First-principles data

Calculations on rhombohedral MnCo3O6 (R3) with DFT (PBE) yield a largest atomic moment of 2.73 μB, a magnetisation of 0.13 T, a size of the spin polarisation at Fermi level of 93 % and a lead of parallel spins over the best other order of -5 meV per magnetic atom.

With r2SCAN meta-GGA, we obtain for orthorhombic CuNi4Eu (Cmmm) a largest atomic moment of 6.60 μB, a magnetisation of 0.73 T and a size of the spin polarisation at Fermi level of 80 %.

In the lab, UOSe (P4/nmm) shows an ordered moment of 2.21 μB (for U, neutron diffraction). Calculations on tetragonal uranium oxyselenide (UOSe) (P4/nmm) with r2SCAN+rVV10 yield a largest atomic moment of 1.72 μB, a magnetisation of 0.44 T, a size of the spin polarisation at Fermi level of 100 % and a lead of parallel spins over the best other order of 7 meV per magnetic atom.

Measurements on GaMnSr2O5 (Ima2) find an ordered moment of 3.16 μB (for Mn, neutron powder diffraction). With r2SCAN+rVV10, we obtain for brownmillerite-type GaMnSr2O5 a largest atomic moment of 3.13 μB, a magnetisation of 0.00 T and a lead of parallel spins over the best other order of -61 meV per magnetic atom.

With r2SCAN+rVV10, we obtain for rhombohedral OsKO3 (R-3) a largest atomic moment of 1.14 μB, a magnetisation of 0.00 T and a lead of parallel spins over the best other order of -195.9 meV per magnetic atom.

Calculations on trigonal MnNi5O6 (P-3m1) with r2SCAN+U yield a largest atomic moment of 4.18 μB, a magnetisation of 0.00 T and a lead of parallel spins over the best other order of -106 meV per magnetic atom.

With r2SCAN+U+rVV10, we obtain for orthorhombic Mn2TbSmO6 (Pmn21) (remark: 4f moments left out) a largest atomic moment of 3.34 μB, a magnetisation of 0.81 T and a lead of parallel spins over the best other order of 4 meV per magnetic atom.

With r2SCAN+rVV10, we obtain for tetragonal NiMnP (P4/nmm) a largest atomic moment of 3.34 μB, a magnetisation of 0.00 T, a size of the spin polarisation at Fermi level of 0.0 % and a lead of parallel spins over the best other order of -191 meV per magnetic atom.

With PBE+U, we obtain for tetragonal Co4ZnO5 (I-4) a largest atomic moment of 2.41 μB, a magnetisation of 0.00 T and a lead of parallel spins over the best other order of -74 meV per magnetic atom.

Calculations on half-Heusler BiNiGd with r2SCAN meta-GGA yield a largest atomic moment of 7.06 μB, a magnetisation of 0.00 T and a lead of parallel spins over the best other order of -5 meV per magnetic atom.

With r2SCAN meta-GGA, we obtain for rhombohedral Fe10Rb4O17 (R3) a largest atomic moment of 3.88 μB, a magnetisation of 0.00 T and a lead of parallel spins over the best other order of -339 meV per magnetic atom.

Calculations on RbFeBeAs2 (P42/mmc) with r2SCAN+rVV10 yield a largest atomic moment of 3.10 μB, a magnetisation of 0.00 T and a lead of parallel spins over the best other order of -409 meV per magnetic atom.